First-principles data

marcasite-type CrSb2; r2SCAN+rVV10; longitudinal sound velocity 4.36 km/s; shear-wave speed 2.60 km/s; Debye temperature (ΘD) 299 K; vs experimental value: Debye temperature 290 K (marcasite/loellingite type, 90 K, calorimetric, maximum of the temperature-dependent Debye temperature)
half-Heusler TiNiSn [F-43m]; vdW-DF3-opt2; incompressibility 132 GPa; vs experimental value: bulk modulus 124.9 GPa
hcp Er; HSE06+D3 (remark: 4f moments left out); spin magnetic moment μS on the erbium atom 0.36 μB; vs experimental value: ordered moment 9 μB (hcp, for Er, neutron diffraction)
beta-SrCN2, based on the r2SCAN crystal structure; G0W0@PBE; computed direct band gap 6.25 eV
Cs2In2(Te4O10)(TeO3)2 [P-1], based on the r2SCAN crystal structure; DD-RSH-CAM with spin-orbit coupling; computed direct band gap 5.86 eV
Cs2W3O9(TeO3) [P63]; r2SCANh; polycrystalline shear modulus G 29.4 GPa; Young's modulus of a randomly oriented polycrystal 75.4 GPa; isotropic Poisson's ratio 0.281; C11 158 GPa; C12 67.4 GPa; C13 29.9 GPa
Ba3Bi2TeO9 [P-3c1], based on the r2SCAN crystal structure; HSE06 with spin-orbit coupling; computed band gap 2.22 eV
Mg7Si4O14(OH)2 [C2]; r2SCAN+rVV10; E_form -2.89 eV per atom
rock-salt CaSe [Fm-3m]; vdW-DF3-opt2; atomic volume 25.5 A^3/atom
zircon-type YCrO4; r2SCAN+U; net magnetic moment μ 0.17 μ_B/atom
LuMnO3 [P63cm]; PBE+D3; polycrystalline shear modulus G 74.2 GPa; Young's modulus of a randomly oriented polycrystal 193 GPa; isotropic Poisson's ratio 0.304; C11 223 GPa; C12 114 GPa; C13 125 GPa
alpha-SnSe [Pnma]; r2SCANh; low-frequency dielectric constant 22.6; vs experimental value: static permittivity 45 (orthorhombic, distorted NaCl)
Bi6Cu3S10I [Pnma]; r2SCAN meta-GGA; computed band gap 0.77 eV
Ag3CuS2 [I41/amd]; SCAN; a-axis lattice constant 8.531 Å; cell parameter along the c axis 11.971 Å; vs experimental value: a = 8.673, c = 11.756 Å (jalpaite)
α-MoSi2 [I4/mmm]; PET-OMat (a learned potential that was trained on PBE), at its own relaxed structure and not DFT's; E_form -0.49 eV per atom; vs experimental value: formation enthalpy -132 kJ/mol (298 K, Knudsen effusion)
NaBH4 [P42/nmc]; r2SCAN+D3; a-axis lattice constant 4.239 Å; cell parameter along the c axis 5.745 Å; vs experimental value: a = 4.332, c = 5.869 Å (10 K, neutron powder diffraction)